HSE06@PBE predicts that AlGaIn2O6 (Cm) has a calculated band gap of 3.46 eV.
HSE06@PBE gives CsGeI2Br (C2) a calculated band gap of 2.12 eV.
r2SCAN+rVV10 gives GaIn3Se4 (Cmmm) (+1.5% uniaxial strain along [001]) a calculated band gap of 0.00 eV.
GGA-PBE gives InGa3N4 (Cm) a calculated band gap of 0.86 eV. Experiment gives InGa3N4 (alloy, P63mc) a band gap of 2.55 eV (film, 105 nm, 295 K, optical transmission).
r²SCAN predicts that VFe2Co (P4/mmm) (remark: doubtful) has a calculated band gap of 0.00 eV.
PBE0@PBE predicts that BeCd2MgTe4 (Cm) has a calculated band gap of 2.73 eV.
PBE0@PBE gives W4Se7Te (P3m1) (-3% biaxial strain in the (0001) plane) a calculated band gap of 1.84 eV.
HSE predicts that a freestanding sheet of SnPbGeTe4 has a calculated band gap of 0.00 eV.
PBE+D3 predicts that Al2BiLaO6 (P42/mcm) (at 4 GPa) has a calculated band gap of 2.99 eV.
GGA-PBE gives zinc-blende SiGe (F-43m) a calculated band gap of 0.62 eV. As measured, Si0.5Ge0.5 (alloy, amorphous) has an optical gap of 1.45 eV (film, hydrogenated a-Si,Ge:H, about 50 at.% Ge, glow discharge, Tauc plot).
PBEsol0 gives AuKS (Cmcm) (-0.8% uniaxial strain along [001]) a calculated band gap of 3.31 eV.
HSE06@PBE gives silicon dioxide (I41/amd) (-0.8% uniaxial strain along [100]) a calculated band gap of 7.90 eV. In experiments on unstrained SiO2 (phase not stated), the band gap is 9.0 eV (indirect).
HSE predicts that BiCuBr2I2 (P2/m) (at 1.5 GPa) has a calculated band gap of 1.38 eV.
TASK predicts that yttrium orthoaluminate (R-3c) (+0.5% biaxial strain in the (0001) plane) has a calculated band gap of 6.51 eV.
PBEsol+D3(BJ) gives LiZnF3 (Cmcm) (at 8 GPa) a calculated band gap of 4.95 eV.
RPBE gives BaPbTiSnO6 (P42/mmc) (-0.8% uniaxial strain along [001]) a calculated band gap of 2.67 eV.
PBE0 predicts that LuYO3 (R3c) (+1.5% uniaxial strain along [11-20]) has a calculated band gap of 6.66 eV.
HSEsol predicts that ZrSiC2 (P63mc) has a calculated band gap of 1.48 eV.
TASK predicts that AlGaAsP (Pmm2) has a calculated band gap of 2.12 eV.
GGA-PBE gives Ge2SiN4 (R3m) (+1.5% biaxial strain in the (0001) plane, other dimensions held) a calculated band gap of 1.85 eV.
GGA-PBEsol predicts that Cd6S3SeTe2 (P3m1) (+0.75% uniaxial strain along [11-20]) has a calculated band gap of 0.00 eV.
WC gives Hg3CdSeTe3 (Pmm2) a calculated band gap of 0.00 eV.
GGA-PBE gives TiHf3O8 (Pmm2) (on the lattice of Hf3SnO8) a calculated band gap of 2.45 eV.
HSE06@PBE gives a freestanding sheet of bismuth trisulfide (+1.5% uniaxial strain along a shortest lattice vector) a calculated band gap of 1.64 eV.